Simulation summary

r2SCAN+rVV10 gives Zn substituting for Na (site 1 of 2) in Na2SrSnCl6 [R3] (1 in 8) a total spin magnetic moment of the cell of 1 Bohr magnetons and a largest atomic spin magnetic moment of 0.473 Bohr magnetons.
BEEF-vdW predicts that Ir incorporated on the Co sublattice (site 2 of 3) in Co4MoNb [No. 187] (on 1 of 24 sublattice sites) has a spin polarization ratio near the Fermi energy of -15.78 %, a total spin magnetic moment of the cell of 26.71 Bohr magnetons and a largest atomic spin magnetic moment of 1.354 Bohr magnetons.
r2SCAN+D3(BJ) gives In substituting for Cd (site 3 of 3) in Cd5Se3Te2 [I-4m2] (1 in 15) a calculated widest gap in the density of states around EF of 0.733 eV and a calculated energy separation between the highest filled and lowest empty states of 0.000 eV. Measurements on CdSe0.6Te0.4 (hexagonal, P63mc) find a band gap of 1.55 eV (film, optical absorption).
N12-SX predicts that the rhombohedral Po (10-10) surface (6.9-Å-thick slab) (remark: doubtful: it includes the strain energy of another functional's geometry) has an E_surf of 0.16 J m⁻².
r²SCAN predicts that P incorporated on the Se sublattice in CdSe4Y2 [No. 141] (on 1 of 16 sublattice sites) (remark: doubtful: the moment doesn't fit the electron count, so bands are partly filled on this k-mesh) has a total spin magnetic moment of the cell of 0.520 Bohr magnetons and a largest atomic spin magnetic moment of 0.138 Bohr magnetons.
HISS gives a neutral Cu interstitial in C3MoSi2 [No. 186] (48-atom simulation cell) a N(E) within ~0.4 eV of EF of 0.233 states/eV per atom.
PET-OMat-S (machine-learned potential) predicts that Mo incorporated on the Ta sublattice in AsFeTa [No. 62] (on 1 of 8 sublattice sites) has an energy of substitution of 0.71 eV.
PBEsol gives a neutral O monovacancy (4-fold site) in antarcticite (CaCl2H12O6) (pure-element reservoirs, 42-atom supercell) an energy of formation of 3.49 eV.
rVV10 predicts that a neutral Mg-on-Al antisite defect in Al2Mg2Se3Te2 [No. 164] (pure-element reservoirs, 63-atom supercell) has an energy of formation of 0.31 eV.
BEEF-vdW gives a slab model of the (110) surface of AuMgPdZn (around 13 Å in thickness) a N(E) within ~0.2 eV of EF of 0.393 states/eV per atom.
r²SCAN predicts that Ni incorporated on the Zn sublattice (site 4 of 5) in PtSr2Zn7 [No. 21] (on 1 of 21 sublattice sites) has a N(E) within ~0.4 eV of EF of 0.468 states/eV per atom.
HISS+SOC predicts that a nanosheet of SiTe [No. 36] (1-layer) has an ionisation energy of 5.07 eV.
PBEsol+DMFT gives a sheet of Ni2Al2Se5 [P-3m1] (2 layers) (remark: not the ground state) a largest local d moment surviving at long times in the paramagnet of 0.299 Bohr magnetons, a largest instantaneous d-shell moment m_inst of 1.085 Bohr magnetons and a quasiparticle mass enhancement 1/Z of 1.614.
PBEsol predicts that ScSeZr [No. 129] (remark: without LO-TO splitting) has a maximum zone-center phonon frequency (no LO-TO splitting) of 236 cm⁻¹.
PBEsol+D3(BJ) predicts that AlBiMg2O6 [No. 146] has a calculated widest gap in the density of states around EF of 3.352 eV and a calculated energy separation between the highest filled and lowest empty states of 1.671 eV.
PBEsol predicts that the AlNbTiW (1 1 0) surface [No. 216] (6.7-Å-thick slab) has a calculated E_gap of 0.00 eV.
optB86b-vdW gives Sb2SeTe2 [No. 62] a calculated widest gap in the density of states around EF of 0.228 eV and a calculated energy separation between the highest filled and lowest empty states of 0.228 eV. In experiments on Sb2SeTe2 (alloy, R-3m), the band gap is 0.38 eV (4.2 K, infrared transmission).
PET-MAD-S 1.6 (machine-learned potential) predicts that Ba3Ca3Mg2 [No. 12] has a V/N of 45.2 A^3/atom.
r2SCAN+rVV10 predicts that the CdMgO2 (0 0 1) surface [No. 59] (12.8-Å-thick slab) has an electron affinity χ of 4.20 eV.
r2SCAN+rVV10 gives Ag4AlGaY6 [No. 139] a V/N of 23.3 A^3/atom.
HLE16 predicts that the Pb2SrTe3 (11-20) surface [No. 164] (4.6-Å-thick slab) has an electron affinity χ of 3.35 eV.
PBEsol predicts that Ba2HgO2Br2 [C2/m] has a calculated E_gap of 3.43 eV.
PET-OMat-S (machine-learned potential) gives a neutral Pt vacancy (6-fold site) in ThPtAl [P31m] (54-atom cell, from the pure elements) an energy of formation of 4.17 eV.
r2SCAN+SOC predicts that S incorporated on the Se sublattice (site 1 of 8) in MoSe8Ta2W [No. 156] (on 1 of 24 sublattice sites) (remark: doubtful: it includes the strain energy of another functional's geometry) has an energy of substitution of -0.50 eV.